With r²SCAN+rVV10, we obtain for KTlPbO2 in C2/m a total magnetic moment per atom of 0.0 μB per atom.
With r²SCAN+rVV10, we obtain for RbCoMn3O8 in Cm a min(E_non-FM) − E_FM of -20 meV per magnetic atom.
Calculations on YPb in I41/amd with DFT (r2SCAN) yield a mass density of 8.46 g/cc, a formation energy ΔE_cp relative to the most competing phases of 34 meV per atom, an atomization energy per atom of 4.13 eV per atom and a Fermi-level density of states of 0.77 per eV per atom.
Calculations on monoclinic Na1 P2 Pb1 Se6 in No. 7 with DFT (r2SCAN) yield a volume per atom of 26 Å³/atom.
Calculations on orthorhombic Cl1 La1 Se1 in No. 62 with DFT (PBE) yield a calculated smallest direct gap of 1.34 eV.
Calculations on monoclinic Ac2 Ni1 O6 Pd1 in No. 14 with r²SCAN+rVV10 yield a volume per atom of 13 Å³/atom.
Calculations on K2EuTa2O7 in I4/mmm with r²SCAN+U, with Eu²⁺ and U = 5 eV yield a position of the lowest unoccupied 4f level (r2SCAN+U) of 12.7 eV and a top of the occupied 4f states (r2SCAN+U) of 1.8 eV.
Calculations on NaBi(BO3)2 in Pa-3 with DFT (r2SCAN) yield a total magnetic moment per atom of 0.0 μB per atom.
Calculations on RhSi2 in Fm-3m with DFT (r2SCAN) yield a total magnetic moment per atom of 0.0 μB per atom.
With hybrid DFT (HSE06), we obtain for monoclinic Be2 Ca2 N4 Zr1 in No. 14 a calculated smallest direct gap of 2.13 eV.
Calculations on tetragonal F6 Hg1 Na1 in No. 82 with DFT (r2SCAN) yield a total magnetic moment per atom of 0.0 μB per atom.
With hybrid DFT (HSE06), we obtain for chalcopyrite AgGaSe2 a calculated smallest direct gap of 1.39 eV, a mass density of 5.54 g/cc and a formation energy ΔE_cp relative to the most competing phases of -65 meV per atom. In the lab, it shows a band gap of 1.83 eV and a density of 5.7 g/cm³ (chalcopyrite, 298 K).